## wolframite-type MgWO4 in P2/c, +1% biaxial strain in the (001) plane, other dimensions held
mTASK results
electron band mass: 2.60 m0

## C15 ZrMo2 in Fd-3m
MACE-MPA-0 (machine-learned potential) results
volume per atom: 18.3 Å³/atom
lab value: volume = 18.36 Å³/atom (diffraction)

## SrZnAsH in R-3m
AM05 results
calculated bandgap: 0.96 eV

## Fe2O in P-3m1
PBEsol results
magnetic moment per atom: 2.17 μB/atom

## Zn2SSe in I41/amd
TM results
electronic density of states near the Fermi level (within about 0.2 eV): 0.249 states/eV per atom

## NaScTi2O6 in R3, at the lattice parameters of NaScPb2O6
HSE06 results
calculated minimum direct band gap: 5.107 eV

## WRu in Pm-3m, on the lattice of TiRu
mBEEF results
magnetic moment per atom: 0.44 μB/atom

## CaInSn in P63/mmc, pressurized to 1 GPa
r²SCAN-L results
electronic density of states near the Fermi level (within about 0.2 eV): 0.332 states/eV per atom

## K4SnPb3Br12 in I4/m
MACE-MPA-0+D3(BJ) (machine-learned potential) results
lowest q = 0 optical phonon frequency ν_opt (minus sign if imaginary): -26.74 cm^-1

## La4Cu4O4SSe3 in P4mm, +1.6% uniaxial strain along [110], other dimensions held
GW (G₀W₀@HSE06) results
calculated minimum direct band gap: 2.741 eV

## ordered Hf0.2Zr0.8N in I4/mmm
PBEsol results
E_form: -1.97 eV per atom

## Mg2TaO3 in P-3m1
rSCAN results
volume per atom: 9.6 Å³/atom

## Li4CaBi2 in R-3m
PBEsol results
a-axis lattice constant: 4.735 Å
lattice parameter c: 24.36 Å
ρ: 5.115 g/cm3
average distance from each atom to its closest neighbor: 2.864 Å

## fcc Ar in Fm-3m
LDA results
calculated minimum direct band gap: 8.108 eV
lab value: band gap = 14.16 eV (solid)

## Ba2ZnF6 in I4/mmm, -2% biaxial strain in the (110) plane
r2SCAN results
elastic strain energy: 4.134 meV/atom
average in-plane normal stress (+ tensile, − compressive): -1.913 GPa

## C4H10N4O2 in P-1, pressurized to 4 GPa
rev-vdW-DF2 results
electron band mass: 2.15 m0